Calculated properties

compound  symmetry  functional  average volume per atom [Å³/atom]  measured
BaMg3Au  Pm-3m  DFT-r2SCAN  28.7  -
Sr2Cu3Ga5  Ibam  DFT-r2SCAN  19.1  -
La₅AuZn₄ intermetallic  P4/mmm, no. 123  DFT-r2SCAN  26.5  -
Li6Mn2O7  P-1  r²SCAN+U  8.6  -
C18H12CrF6  P-1  r²SCAN+rVV10  9.7  volume 10.78 Å³/atom (293 K, diffraction)
Sn₂TeAt₂  R3̄m, no. 166  r²SCAN+rVV10  38.2  -
LaY6Te8  Fm-3m  r²SCAN+rVV10  30.8  -
PdAgAuIn intermetallic  I4̄m2, no. 119  DFT-r2SCAN  17.4  -
LiCe₂HO₃  Immm, no. 71  DFT-r2SCAN  11.9  -
Ni6Zn5Sn  Cmmm  DFT-r2SCAN  12.2  -
Zr2TiSnO8  P2  DFT-r2SCAN  11.8  -
CsAgFe2I8  P-3  r²SCAN+U+rVV10  38.9  -
K₃SbSeS₃  R3c, no. 161  r²SCAN+rVV10  29.2  -
Pd₆In₂Te (palladium indium telluride)  P6̄2m, no. 189  DFT-r2SCAN  17.3  -
TiV₄Cr intermetallic  P2₁/m, no. 11  DFT-r2SCAN  14.2  -
Ba2HgWO6  C2/m  DFT-r2SCAN  15.1  -
TiAl₈ intermetallic  I4/mmm, no. 139  DFT-r2SCAN  15.9  -
Y4MgS5  I4/m  DFT-r2SCAN  20.5  -
Ni₄Pt₃ intermetallic  I4/mmm, no. 139  DFT-r2SCAN  12.7  -
Sr2Pd3Sn5  Ibam  DFT-r2SCAN  24.2  -
C₆H₉NO₃  Pca2₁, no. 29  r²SCAN+rVV10  8.6  -
C₈H₁₅N₅O₈  P1̄, no. 2  r²SCAN+rVV10  8.2  -
Ta₆Mo intermetallic  R3̄m, no. 166  DFT-r2SCAN  17.6  -
CaLaPdZn intermetallic  Amm2, no. 38  DFT-r2SCAN  25.7  -